{"compound": "Cu8Al2Si", "space_group": "C2/m", "method": "r2SCAN meta-GGA", "cell volume per atom [Å3/atom]": 12.0}
{"compound": "MgSb₂", "space_group": "I4₁22", "system": "temperature: 600, bands: hse06, carriers: electrons, doping: 19", "method": "phonons at Γ and the response to a field (r2SCAN+rVV10)", "AMSET input static dielectric constant ε0": 17.7, "effective polar optical phonon energy [meV]": 18}
{"compound": "Ag₅Zn₄Al", "space_group": "R-3m", "method": "r2SCAN meta-GGA", "root mean square Fermi velocity [10⁵ m/s]": 14.55, "ωp (E ∥ a) [eV]": 8.97, "b-axis plasma energy ħω_p [eV]": 8.97, "ωp (E ∥ c) [eV]": 8.50}
{"compound": "niobium nitride (11-20) surface", "space_group": "P-62m", "method": "r2SCAN meta-GGA", "surface energy per unit area [J m-2]": 2.82}
{"compound": "Ba₈Rh₂Pt", "space_group": "C2/m", "method": "the bands' velocities (r2SCAN, with PBEsol's spin-orbit correction)", "plasma frequency (r2SCAN, with any SOC correction) [eV]": 1.85}
{"compound": "PbSb2O6-type calcium metaantimonate", "system": "temperature: 300", "method": "r2SCAN meta-GGA", "lattice contribution to the thermal conductivity at 300 K, maximized over direction (Boltzmann equation, r2SCAN functional) [W/(m K)]": 16.67, "mean κ_lat at 300 K with no phonon–isotope scattering (r2SCAN phonon BTE) [W/(m K)]": 13.31, "r2SCAN BTE 4ph share of heat-carrying phonon scattering at T = 300 K [%]": 3.9, "r2SCAN BTE mean free path Λ50 at 50% thermal conductivity accumulation at 300 K [nm]": 45.3, "aa component of the lattice thermal conductivity tensor at 300 K (BTE with r2SCAN force constants) [W/(m K)]": 16.67, "r2SCAN lattice thermal conductivity κL in the b direction at 300 K from the phonon Boltzmann equation [W/(m K)]": 16.67}
{"compound": "Tl₂PbS₂", "space_group": "R-3m", "method": "r2SCAN+rVV10", "net magnetization [μ_B/atom]": 0.00}
{"compound": "Be₃SiAs₂Se₂", "space_group": "Pmc2₁", "method": "r2SCAN meta-GGA", "cell volume per atom [Å3/atom]": 18.1}
{"compound": "β-gallium(II) sulfide", "method": "HSE06+D3", "calculated minimum vertical gap between the valence and conduction bands [eV]": 2.76, "calculated fundamental gap including spin–orbit effects [eV]": 2.18, "density [g cm⁻³]": 4.05, "E_hull (compound itself excluded from the hull) [meV per atom]": -86, "measured": "smallest direct gap = 2.92 eV (modulated reflectance at room temperature), band gap = 2.62 eV (beta, hexagonal layered, single crystal, 10 K, optical transmission), density = 3.86 g/cm³ (298 K)"}
{"compound": "Rb₂TaSbO₆", "space_group": "Fm-3m", "system": "temperature: 300", "method": "Boltzmann equation in r2SCAN", "average lattice thermal conductivity at 300 K from the Boltzmann transport equation with r2SCAN [W/(m K)]": 15.39, "minimum over directions of the r2SCAN lattice thermal conductivity (LTC) at 300 K [W/(m K)]": 15.4, "highest-to-lowest directional ratio of lattice thermal conductivity κl at 300 K obtained by solving the BTE with r2SCAN force constants": 1.00, "average relative linewidth ⟨Γ/ω⟩ at 300 K from the r2SCAN phonon Boltzmann equation [%]": 1.13, "r2SCAN BTE coherent share of κ_lat at 300 K [%]": 2.33}
{"compound": "ordered Sr₀.₅Ca₁.₅AlGeO₆", "space_group": "Pm", "method": "r2SCAN+rVV10", "B0 [GPa]": 189}
{"compound": "Cu₃Mg₂SbO₆", "space_group": "C2/m", "system": "temperature: 300", "method": "Boltzmann equation in PET-MAD, on a structure that the potential relaxed and DFT didn't", "off-diagonal fraction κOD/κL at 300 K (phonon Boltzmann transport, MLFF) [%]": 1.43, "four-phonon scattering rate normalized to the total rate for heat-carrying phonons at 300 K (BTE with MLP force constants) [%]": 12.3, "mean free path above which phonons carry half of the heat at 300 K (Boltzmann transport, machine-learned potential) [nm]": 88.7, "a-axis lattice thermal conductivity at 300 K (BTE, machine-learned potential) [W/(m K)]": 14.44, "κph,b (300 K, MLIP + BTE) [W/(m K)]": 9.86, "κph ∥ c (300 K, BTE, ML potential) [W/(m K)]": 35.47}
{"compound": "BaGe₃", "space_group": "P6₃/mmc", "method": "r2SCAN meta-GGA", "net magnetization [μ_B/atom]": 0.00}
{"compound": "ordered Ge₀.₁₂₅Si₀.₈₇₅", "space_group": "P-43m", "method": "r2SCAN meta-GGA", "density [g cm⁻³]": 2.73, "E_hull (compound itself excluded from the hull) [meV per atom]": 4, "cohesive energy Ec [eV per atom]": 4.57}
{"compound": "Sc₄Te₄Se", "space_group": "C2/m", "method": "Ziman's formula (on r2SCAN's electron-phonon coupling, with PBEsol's spin-orbit correction)", "temperature coefficient of the phonon-limited resistivity at 300 K (r2SCAN, with any spin-orbit correction) [% per K]": 0.356}
{"compound": "SrCu2Si2", "space_group": "I4/mmm", "system": "(102) surface", "method": "r2SCAN meta-GGA", "vacuum work function [eV]": 3.16}
{"compound": "YPd2Sn", "space_group": "Fm-3m", "method": "r2SCAN meta-GGA", "cell volume per atom [Å3/atom]": 19.3, "measured": "volume = 18.81 Å³/atom (diffraction)"}
{"compound": "gamma-indium(III) selenide", "space_group": "P6₁", "system": "temperature: 300", "method": "Boltzmann equation in r2SCAN+rVV10", "average lattice thermal conductivity at 300 K (r2SCAN+rVV10) [W/(m K)]": 1.25, "lattice thermal conductivity along the least conductive direction at 300 K (BTE, r2SCAN) [W/(m K)]": 1.21, "highest-to-lowest directional ratio of lattice thermal conductivity κl at 300 K obtained by solving the BTE with r2SCAN force constants": 1.04, "average relative linewidth ⟨Γ/ω⟩ at 300 K from the r2SCAN phonon Boltzmann equation [%]": 2.90, "r2SCAN BTE coherent share of κ_lat at 300 K [%]": 12.00, "measured": "In2Se3 (α): thermal conductivity = 1.05 W/(m K) (300 K)"}
{"compound": "TbReCo (001) surface", "space_group": "Imma", "method": "r2SCAN meta-GGA", "vacuum work function [eV]": 3.38}
{"compound": "tungsten mononitride", "space_group": "Pm-3m", "method": "G0W0 from r2SCAN", "G0W0 electron lifetime at 2 eV [fs]": 12.0, "λ_IMFP of electrons at an energy of 2 eV (G0W0) [nm]": 6.0, "λ_IMFP of electrons at an energy of 5 eV (G0W0) [nm]": 1.2, "τh at 2 eV (G₀W₀) [fs]": 15.3, "inelastic scattering length of holes at 2 eV in the G0W0 approximation [nm]": 6.0}
{"compound": "Au₄Ga₃RhO₈", "space_group": "P6₃/mmc", "method": "r2SCAN meta-GGA", "rigidity modulus [GPa]": 59, "Young's modulus [GPa]": 159}
{"compound": "HfSe2S", "space_group": "P21/m", "method": "r2SCAN+rVV10", "E_form [eV per atom]": -1.27}
{"compound": "Cs₂CuCdInS₄", "space_group": "Cc", "method": "r2SCAN meta-GGA", "net magnetization [μ_B/atom]": 0.00}
{"compound": "Li₂Ba₃Fe₄As₆", "space_group": "C2/m", "method": "r2SCAN+DMFT at 600 K with no U on the anions and a fixed double counting", "remark": "as a metal, which may be false", "DMFT-calculated visible light transmission (VLT) through a 10 nm metal layer [%]": 46, "Eg from paramagnetic DMFT optics [eV]": 0.0, "DMFT optical conductivity integrated up to 0.5 eV, normalized to the band-structure value [%]": 121, "optical absorption coefficient α at λ = 5000 nm (DMFT) [per μm]": 13.4, "DMFT-calculated reflectivity R at λ = 5000 nm [%]": 69, "solar absorptance αs of a planar surface (DMFT) [%]": 59}
{"compound": "RhBO3", "space_group": "R-3c", "system": "temperature: 300", "method": "HSE06 hybrid DFT", "BTE-calculated κ_latt in the direction of easiest heat flow at 300 K (DFT-HSE06) [W/(m K)]": 74.43, "isotopically pure mean κL at 300 K (HSE06, BTE) [W/(m K)]": 71.56, "fractional four-phonon scattering rate Γ4/Γ_tot of heat-carrying phonons at 300 K from the HSE06 Boltzmann transport equation (BTE) [%]": 2.6, "mean free path above which phonons carry half of the heat at 300 K (Boltzmann transport, HSE06) [nm]": 161.1, "lattice thermal conductivity κa at 300 K (Boltzmann transport, HSE06 hybrid functional) [W/(m K)]": 74.43, "κL along b at 300 K (BTE, HSE06) [W/(m K)]": 74.43}
{"compound": "Ba₃Ga₂Ge₄", "space_group": "I4₁/amd", "method": "r2SCAN meta-GGA", "net magnetization [μ_B/atom]": 0.00}
{"compound": "ordered TlGa₀.₅Al₀.₅Te₂", "space_group": "I-42m", "method": "r2SCAN+rVV10", "cell volume per atom [Å3/atom]": 30.8}
{"compound": "TlPaO₃", "space_group": "Pm-3m", "method": "HSE06 hybrid DFT", "cell volume per atom [Å3/atom]": 16.6}
{"compound": "barium hexaboride", "space_group": "Pm-3m", "method": "time-dependent r2SCAN", "main EELS peak energy (TDDFT) [eV]": 26.3}
{"compound": "magnesium cobalt sulfide (110) surface", "space_group": "Fd-3m", "system": "no spin", "method": "r2SCAN meta-GGA", "surface energy per unit area [J m-2]": 1.09}
{"compound": "WO3", "space_group": "P31m", "method": "r2SCAN meta-GGA", "rigidity modulus [GPa]": 57, "Young's modulus [GPa]": 149}
{"compound": "CaAl₃", "space_group": "Pm-3m", "method": "r2SCAN, from the optical spectrum", "Drude plasma frequency [eV]": 6.19}